LaCu2Zn2 (I4/mmm, No. 139), neutral Zn on the La site, 25-atom cell, μi = μi(pure element) by HSE06 (remark: doubtful: it includes the strain energy of another functional's geometry) -> defect formation enthalpy ΔHf 2.07 eV
TiPt2Se3Te3 (P3m1, No. 156), Sb dopant on a Te site (site 1 of 3), 1 out of 12 by PET-OMat-S (machine-learned potential) (remark: doubtful: it includes the strain energy of another functional's geometry) -> substitutional energy 0.26 eV
Y3LuAs2SbBi (Pm, No. 6) by PET-OMat-S (machine-learned potential) -> average volume per atom 27.3 Å³/atom
MgFe2O4 (P2/m), Mn substituting for Fe, 1 in 8 by PBEsol -> total spin magnetic moment of the cell 1 Bohr magnetons, max. atomic spin moment ms 3.244 Bohr magnetons
SrPd4Si2 (P42/mnm, No. 136), neutral interstitial B, 28-atom cell, μi = μi(pure element) by r2SCAN -> defect formation enthalpy ΔHf 1.16 eV
6R-CaSi2 (R-3m), (11-20) surface, 3.9 Å film by PBEsol -> work function φ 3.66 eV
(110)-oriented Pd8ZnIn2 surface (C2/m, No. 12), 11.7 Å thick film by HSE06 -> D(E) averaged from about 0.2 eV below to about 0.2 eV above EF 0.281 states/eV per atom
caesium hexafluorosilicate (Fm-3m, No. 225) by r2SCAN -> cell parameter a 8.864 angstrom [lab value: a = 8.89 Å]
Cr2Si2O7 (C2/m, No. 12), Sn dopant on a Cr site, 1 out of 6 by GAM (remark: not the ground state) -> calculated largest energy gap near the Fermi level 0.496 eV, calculated E_gap (HOMO-LUMO) 0.056 eV
ScSb3Se3Te3 (Cm, No. 8), neutral Te monovacancy (site 1 of 3), 30-atom cell, μi = μi(pure element) by rVV10 -> defect formation enthalpy ΔHf 1.45 eV
(11-20)-oriented Sr2AuN surface (R-3m, No. 166), 7.6 Å thick film by HSE06 -> EA 2.06 eV
(101)-oriented Rb2TeO2F4 surface (I4/m, No. 87), 5.1 Å thick film by HSE06 -> EA 1.88 eV